compound & space group & measured & functional & enthalpy of formation [eV atom⁻¹] \\
\hline
cotunnite-type SrH$_{2}$ & - & formation enthalpy -180.3 kJ/mol (298 K, standard enthalpy quoted from the National Bureau of Standards tables) & PET-OMat (a learned potential that was trained on PBE), at its own relaxed structure and not DFT's & -0.54 \\
NaO$_{6}$ScSe$_{2}$ & Pnma, orthorhombic & - & RPBE & -1.58 \\
Cr2GaC & P63/mmc & - & BEEF-vdW & -0.10 \\
L12 LiAl$_{3}$ & - & - & BEEF-vdW & -0.09 \\
SrMgF$_{4}$ & P2$_{1}$ & - & revPBE+D3 & -3.69 \\
Na$_{3}$WO$_{4}$Cl & P4/nmm & - & B3LYP & -2.31 \\
TiAl3-type VPt$_{3}$ & - & formation enthalpy -110 kJ/mol (direct synthesis calorimetry at 1473 K) & PBE & -0.46 \\
CeB$_{6}$ & Pm$\bar{3}$m & formation enthalpy -351.46 kJ/mol (298 K) & B3LYP & -0.58 \\